Calculated properties

With HSE03, we obtain for the (010) surface plane of B1 Ni2 Pd1 (space group Cmcm) (8.3-Å-thick slab) a near-Fermi-level density of states (DOS, window half-width ≈ 0.2 eV) of 0.476 states/eV per atom.
Calculations on Cu2 Sn1 Sr1 (space group P6₃/mmc) with DFT (r2SCAN) (remark: without LO-TO splitting) yield a highest phonon wavenumber at q = 0 (without LO–TO splitting) of 205 cm^-1.
Calculations on a tin substitutional on antimony (Sn_Sb) (site 1 of 4) in Ga2 In3 P1 Sb4 (space group Imm2) (on 1 of 12 sublattice sites) with DFT (PBEsol) yield a near-Fermi-level density of states (DOS, window half-width ≈ 0.4 eV) of 0.189 states/eV per atom.
Calculations on a neutral cobalt vacancy (V_Co) (site 1 of 5) in Co14 Ir1 Pt1 (space group P4/mmm) (32-atom supercell) with DFT (r2SCAN) yield a near-Fermi-level density of states (DOS, window half-width ≈ 0.4 eV) of 0.832 states/eV per atom, a spin polarization near EF of -65.75 %, a total spin magnetic moment of the cell of 52.86 Bohr magnetons and a maximum local spin moment of 1.989 Bohr magnetons.
Calculations on a neutral Cu interstitial in FrLiPo (space group P4/nmm) (24-atom cell) with DFT (r2SCAN) (remark: doubtful) yield a maximum local spin moment of 0.468 Bohr magnetons.
When NbC0.5 (alloy, orthorhombic) is measured, the band gap is 0 eV (a metal, no gap). With DFT-LDA, we obtain for Nb2C (space group P-3m1) a calculated VBM–CBM gap of 0.00 eV.
With DFT (r2SCAN), we obtain for Cs2KRbSe6 (space group Cm) a V/N of 35.8 Å3/atom.
With DFT-LDA, we obtain for the (110) surface plane of Ag1 Al2 Ti1 (space group P4mm) (4.2-Å-thick slab) a work function Φ of 4.25 eV.
Calculations on Ga2 Ru1 Sc3 Zn3 (space group P6̄2m) with HISS yield a calculated VBM–CBM gap of 0.00 eV.
With DFT (PBEsol), we obtain for the (100) surface plane of Cl6 Mg1 Mn1 Rb1 (space group C2) (13.0-Å-thick slab) an ionization potential (IP) of 6.51 eV.
Calculations on the (100) surface plane of Rh1 Ta1 (space group Pmma) (20.4-Å-thick slab) with DFT (PBEsol) yield an E_surf of 2.52 J/m2.
With hybrid DFT (HSE06), we obtain for a thin (001)-oriented layer of As2 Mg1 (approx. thickness 8 Å, P instead of the outermost As) a calculated VBM–CBM gap of 1.57 eV.
With SG4, we obtain for Ba6Al2Sb4SO17 (space group C2/m) a near-Fermi-level density of states (DOS, window half-width ≈ 0.4 eV) of 0.068 states/eV per atom.
With DFT (PBEsol), we obtain for a thin (001)-oriented layer of Cr1 Ra1 S2 (film thickness ~9 Å, plane indexed on the ordered lattice, O replacing the outermost S atoms) (remark: doubtful) a maximum local spin moment of 2.561 Bohr magnetons.
With PET-OMat-S (machine-learned potential), we obtain for Au4 Fe1 (space group I4/mmm) an enthalpy of formation of 0.05 eV/atom.
With DFT-LDA, we obtain for the (010) surface plane of Ge1 Si2 Sn3 (space group Cm) (d_slab = 4.2 Å, hydrogen termination) (remark: doubtful: it includes the strain energy of another functional's geometry) an E_surf with the bulk solid and H₂ molecules as reference states of 0.133 J/m2.
Calculations on MnAgZn (space group P4/nmm) with DFT (PBEsol) yield a near-Fermi-level density of states (DOS, window half-width ≈ 0.2 eV) of 0.550 states/eV per atom.
With SevenNet-0 (machine-learned potential), we obtain for a mercury substitutional on aluminum (Hg_Al) (next to 6 Al, 1 Co, 1 Cu and 3 Rh) in Al6 Co1 Cu2 Rh1 (space group P3m1) (on 1 of 18 sublattice sites) an energy of substitution of 1.59 eV.
With DFT (PBEsol), we obtain for In5GaP4Sb2 (space group Cm) an enthalpy of formation of -0.13 eV/atom.
Calculations on Li substituting for Zn in Y5Zn2Bi (space group I4/mcm) (1 in 8) with DFT (r2SCAN) yield a near-Fermi-level density of states (DOS, window half-width ≈ 0.4 eV) of 0.823 states/eV per atom.
With hybrid DFT (HSE06), we obtain for Y2Sc4AsS5 (space group P1) a V/N of 19.2 Å3/atom.
Calculations on a gold substitutional on tungsten (Au_W) in Rh3 W1 (space group P6₃/mmc) (on 1 of 6 sublattice sites) with DFT (r2SCAN) yield a near-Fermi-level density of states (DOS, window half-width ≈ 0.4 eV) of 0.837 states/eV per atom.
Calculations on neutral antisite scandium on the germanium sublattice (Sc_Ge) in C2 Ge1 In1 Sc4 (space group P6̄m2) (32-atom cell, μi = μi(pure element)) with DFT (PBEsol) (remark: doubtful) yield a defect formation enthalpy ΔHf of 1.60 eV.
Calculations on the (110) surface plane of Ir1 Mg1 Sc2 (space group Fm3̄m) (7.0-Å-thick slab) with DFT (r2SCAN) yield a work function Φ of 4.01 eV.
With BEEF-vdW, we obtain for Pb substituting for In in AuAg3In (space group R3m) (1 in 7) (remark: doubtful: it includes the strain energy of another functional's geometry) an energy of substitution of 0.35 eV.
With DFT (PBEsol), we obtain for the (010) surface plane of Nb1 O4 V1 (space group Pbcn) (5.7-Å-thick slab) an E_surf of 1.05 J/m2.
Calculations on Cd substituting for Mn in BaMnFeAs2 (space group I-4m2) (1 in 5) with r²SCAN+rVV10 yield a near-Fermi-level density of states (DOS, window half-width ≈ 0.4 eV) of 0.545 states/eV per atom, a spin polarization near EF of -12.16 %, a total spin magnetic moment of the cell of 32.23 Bohr magnetons and a maximum local spin moment of 3.884 Bohr magnetons.
Calculations on As2 Ga6 P1 Sb3 (space group Cm) with DFT (r2SCAN) (remark: doubtful: the gap is so narrow that the bands may be inverted) yield a harmonic mean of the directional hole effective masses of 0.077 m₀.
Experiment gives Cl6 Pb2 Pd1 (P21/c) a = 9.037, b = 6.224, c = 8.162 Å (single crystal, single-crystal X-ray diffraction, on the paper's own axes). With hybrid DFT (HSE06), we obtain for Cl6 Pb2 Pd1 (space group P2₁/c) a cell parameter a of 9.525 Å, a cell parameter along the b axis of 6.626 Å, a c-axis length of 7.914 Å and a conventional-cell β of 89.48 degrees.
With PET-OMat-S+D3(BJ) (machine-learned potential), we obtain for Cd3 S1 Se3 Zn1 (space group Amm2) a V/N of 26.2 Å3/atom.
With DFT (r2SCAN), we obtain for Mg4 Pd1 Pt2 Zn1 (space group C2/m) a V/N of 15.8 Å3/atom.
With WC, we obtain for a sulfur substitutional on fluorine (S_F) in F6 Pd1 Sr1 (space group R3̄) (on 1 of 24 sublattice sites) a total spin magnetic moment of the cell of 1 Bohr magnetons and a maximum local spin moment of 0.467 Bohr magnetons.